{"formula": "CoPt2Ni", "sg": "Cm", "xc": "r2SCAN", "remark": "doubtful: it includes the strain energy of another functional's geometry", "heat of formation [eV/atom]": -0.10}
{"formula": "ordered In₀.₇₅Ga₀.₂₅Se₀.₇₅S₀.₂₅", "sg": "No. 156", "case": "+0.8% uniaxial strain along [11-20]", "xc": "PBE+D3(BJ)", "orientationally averaged effective hole mass (harmonic average) [m_e]": 0.131, "strain energy [meV atom⁻¹]": 0.335, "tension-positive uniaxial stress [GPa]": 0.500}
{"formula": "Al₂BN₃", "sg": "No. 156", "case": "at 4 GPa", "xc": "r2SCAN", "cell parameter a [Å]": 2.933, "lattice parameter c [Å]": 14.22, "density [g/cm3]": 3.347, "average distance from each atom to its closest neighbor [Å]": 1.710, "minimum first-shell coordination distance d_min of N [Å]": 1.511, "maximum first-shell bond length around nitrogen [Å]": 1.881}
{"formula": "PdCo₃", "sg": "No. 166", "case": "-2.25% biaxial strain in the (0001) plane, other dimensions held", "xc": "PET-OMat-S (machine-learned potential)", "strain energy [meV atom⁻¹]": 18.66, "average in-plane stress (tensile positive) [GPa]": -10.98}
{"formula": "wurtzite AlSb", "case": "at 0.5 GPa", "xc": "PBEsol", "theoretical energy band gap [eV]": 1.00, "expt.": "AlSb (F-43m) at ambient pressure: band gap 1.63 eV (300 K)"}
{"formula": "KPCO", "sg": "No. 160", "xc": "HSE06", "theoretical direct gap Eg,dir [eV]": 4.549}
{"formula": "CdMnTe2", "sg": "I-42d", "case": "at 1.5 GPa", "xc": "SCAN", "remark": "doubtful: it includes the strain energy of another functional's geometry", "H − H(P3m1) [meV atom⁻¹]": -11.05}
{"formula": "Hg₆Si₂O₇", "sg": "No. 12", "case": "+1% biaxial strain in the (010) plane", "xc": "HSE06@PBE", "theoretical direct gap Eg,dir [eV]": 2.426}
{"formula": "TlSe-type TlInS₂", "sg": "No. 140", "xc": "LDA", "heat of formation [eV/atom]": -0.69}
{"formula": "La2TiFeO6", "sg": "P4/mmm", "xc": "PBE", "cell parameter a [Å]": 5.592, "lattice parameter c [Å]": 3.911, "density [g/cm3]": 6.482, "average distance from each atom to its closest neighbor [Å]": 2.111}
{"formula": "Zn5SSe2Te2", "sg": "Imm2", "case": "-0.8% uniaxial strain along [100]", "xc": "r2SCAN", "cell volume per atom [Å^3/atom]": 24.2}
{"formula": "SbBAs₂", "sg": "No. 164", "xc": "optB88-vdW", "remark": "doubtful: it includes the strain energy of another functional's geometry", "heat of formation [eV/atom]": 0.28}
{"formula": "ordered MoS₁.₅Se₀.₅", "sg": "No. 8", "xc": "PBE+D3(BJ)", "cell volume per atom [Å^3/atom]": 17.8}
{"formula": "GaB₂N₂P", "sg": "No. 156", "case": "on the lattice of AlB2N2P", "xc": "LDA", "orientationally averaged effective hole mass (harmonic average) [m_e]": 0.378}
{"formula": "ZrSiO₄", "sg": "No. 115", "case": "at 5 GPa", "xc": "RPBE", "theoretical energy band gap [eV]": 1.88, "expt.": "ZrSiO4 (amorphous) at ambient pressure: band gap 6.0 eV"}
{"formula": "ordered MoSnS₂.₅Se₁.₅", "sg": "No. 8", "xc": "rev-vdW-DF2", "mean distance d_avg of the 6 nearest atoms from the Mo site [Å]": 2.477}
{"formula": "ordered PbS₀.₅Se₀.₅", "sg": "No. 129", "case": "+1.5% biaxial strain in the (001) plane", "xc": "WC", "orientationally averaged effective hole mass (harmonic average) [m_e]": 0.127}
{"formula": "TiReTe4", "sg": "P-6m2", "case": "at 2 GPa", "xc": "rev-vdW-DF2", "density of states within about 0.2 eV of the Fermi energy [states/eV per atom]": 0.744, "spin polarisation near the Fermi level [%]": 2.25}
{"formula": "Ba", "sg": "Fm-3m", "xc": "PBE", "density of states within about 0.2 eV of the Fermi energy [states/eV per atom]": 1.245, "elastic stiffness coefficient c11 [GPa]": 8.14, "elastic stiffness coefficient c12 [GPa]": 17.13, "elastic stiffness coefficient c44 [GPa]": 12.04}
{"formula": "zinc-blende NbN", "sg": "F-43m", "xc": "PET-OMAD-S (machine-learned potential)", "cell volume per atom [Å^3/atom]": 13.1, "expt.": "NbN (Fm-3m): volume 10.47 Å³/atom (diffraction)"}
{"formula": "3R-MoSe₂", "xc": "rVV10", "remark": "without LO-TO splitting", "highest phonon wavenumber at q = 0 (without LO–TO splitting) [cm^-1]": 327, "expt.": "MoSe2 (bilayer, P63/mmc): highest zone-centre phonon 354 cm⁻¹ (few layers, 2 layers, 4 K, near-resonant Raman)"}
{"formula": "wurtzite CuCl", "sg": "No. 186", "case": "-2% uniaxial strain along [1-100]", "xc": "PBE", "cell volume per atom [Å^3/atom]": 20.0, "expt.": "unstrained CuCl (P63mc): volume 21.25 Å³/atom (diffraction)"}
{"formula": "Ti3NiSi4", "sg": "Pm", "case": "at 2.5 GPa", "xc": "PBEsol", "maximum first-shell bond length around silicon [Å]": 2.952, "ΔV/V [%]": -1.848}
{"formula": "HfW₃S₄O₄", "sg": "No. 65", "case": "-0.75% biaxial strain in the (001) plane", "xc": "PBE", "cell parameter a [Å]": 6.934, "b [Å]": 8.502, "lattice parameter c [Å]": 6.148, "density [g/cm3]": 8.451, "average distance from each atom to its closest neighbor [Å]": 2.159, "minimum first-shell coordination distance d_min of S [Å]": 2.374}
{"formula": "rock-salt PbTe", "case": "-1.5% biaxial strain in the (110) plane, other dimensions held", "xc": "rev-vdW-DF2", "theoretical energy band gap [eV]": 0.62, "expt.": "unstrained PbTe (cubic, Fm-3m): band gap 0.31 eV (298 K)"}
{"formula": "K₆MnO₄", "sg": "No. 186", "xc": "PBEsol", "maximum atom-resolved spin moment [μ_B]": 3.551}
{"formula": "ordered Sr₀.₅Ba₀.₅TiO₃", "sg": "No. 123", "xc": "PBE", "cell parameter a [Å]": 5.643, "lattice parameter c [Å]": 3.984, "density [g/cm3]": 5.455, "average distance from each atom to its closest neighbor [Å]": 2.157}
{"formula": "ilmenite-type NaNbO₃", "sg": "No. 148", "case": "+1% uniaxial strain along [11-20]", "xc": "PBE", "cell parameter a [Å]": 5.378, "lattice parameter c [Å]": 15.86, "density [g/cm3]": 4.081, "average distance from each atom to its closest neighbor [Å]": 1.998, "minimum first-shell coordination distance d_min of O [Å]": 1.897, "maximum first-shell bond length around oxygen [Å]": 1.903, "expt.": "unstrained NaNbO3 (R-3): a = 5.343, c = 15.649 Å (time-of-flight powder neutron diffraction); unstrained NaNbO3 (orthorhombic, Pbcm): density 4.55 g/cm³"}
{"formula": "Nb3MoO8", "sg": "C222", "case": "+1.5% uniaxial strain along [001], other dimensions held", "xc": "PBEsol", "average distance from each atom to its closest neighbor [Å]": 1.989, "minimum first-shell coordination distance d_min of O [Å]": 1.949, "maximum first-shell bond length around oxygen [Å]": 2.172}
{"formula": "ZnLu₂O₄", "sg": "No. 139", "xc": "PBEsol", "theoretical energy band gap [eV]": 0.43}
{"formula": "Pb₅CdTe₆", "sg": "No. 12", "case": "+3% uniaxial strain along [010]", "xc": "HSEsol", "theoretical direct gap Eg,dir [eV]": 1.277}
{"formula": "Ta2W3C2N3", "sg": "Pm", "xc": "optB86b-vdW", "remark": "doubtful: it includes the strain energy of another functional's geometry", "heat of formation [eV/atom]": -0.70}